DFT results

Within PBEsol+DMFT, CrPt12Zn3 (P4/mmm) is found to have a maximum long-time d-shell magnetic moment in the paramagnetic phase of 3.458 μB and a maximum instantaneous local moment of a d shell of 3.722 μB.

Within PBEsol, In2S3 (R-3c) is found to have a mean atomic volume of 22.0 Å³/atom. In the lab, it shows a volume of 21.83 Å³/atom (diffraction).

Within HSE06, Mn5Pt (Cmmm) (under +3.38% shear between [001] and [100]) (remark: doubtful: the result may have an error that comes from the set-up or the analysis) is found to have a maximum site-projected spin moment of 3.975 μB.

Zn2HgP6F6 (C2/m) was studied in r²SCAN+rVV10, where its theoretical density equals 4.402 g cm⁻³, its ⟨dNN⟩ equals 2.153 Å, its unit-cell parameter a equals 5.691 Å, its unit-cell parameter b equals 9.858 Å, its cell length c equals 8.694 Å and its conventional unit cell angle β equals 102.5 °.

Y2Ir6B (Fm-3m) was studied in LDA, where its D(E) averaged from about 0.2 eV below to about 0.2 eV above EF equals 0.463 states/eV per atom.

Within PBEsol, ordered Mg0.5Cd0.25Zn0.25Te (Pmm2) is found to have a mean atomic volume of 32.2 Å³/atom.

Within MACE-MPA-0 (machine-learned potential), Zr2CoPtCu2In2 (P-4m2) is found to have an elastic stiffness constant C44 of 71.64 GPa, a Poisson's ratio (Hill) of 0.351, a longitudinal wave velocity of the polycrystalline aggregate of 4.413 km s⁻¹, a polycrystalline transverse sound velocity of 2.114 km s⁻¹ and a θD^el of 275.6 K.

PdCu (Pmmn) was studied in MS1, where its mean atomic volume equals 13.1 Å³/atom. In experiments on PdCu (Pm-3m), the volume is 13.34 Å³/atom (diffraction).

Rb3CoH6 (Fm-3m) was studied in HSE06, where its heat of formation equals -0.24 eV per atom.

LiZnGe (P6_3/mmc) was studied in PET-OMAD-S (machine-learned potential), where its Hill shear modulus equals 21.24 GPa, its Young's modulus E in the Hill approximation equals 56.83 GPa, its elastic stiffness constant C11 equals 123.8 GPa, its elastic stiffness constant C12 equals 55.24 GPa, its elastic stiffness constant C13 equals 32.94 GPa and its elastic stiffness constant C33 equals 68.55 GPa.

Within r²SCAN+D3(BJ), AsP3 (R3m) (biaxially strained by -0.75% in the (0001) plane) is found to have a D(E) averaged from about 0.2 eV below to about 0.2 eV above EF of 0.161 states/eV per atom, an average Fermi velocity of 5.604 10⁵ m/s and an average in-plane stress (tensile positive) of 1.742 GPa.

Within LDA, ordered Sn4BiAs0.5P1.5 (Pm) is found to have a heat of formation of 0.05 eV per atom.

NiAl (R-3m) was studied in r2SCAN, where its θD^el equals 500.4 K.

Co2PdPtNi8 (C2/m) was studied in HSE06, where its total magnetic moment per atom equals 1.02 Bohr magnetons per atom.

Within MACE-MPA-0 (machine-learned potential), W2Ru3Ni (Cm) is found to have a mean atomic volume of 14.3 Å³/atom.

Mg3ZnN2O (P4/mmm) was studied in HSE06, where its heat of formation equals -1.10 eV per atom.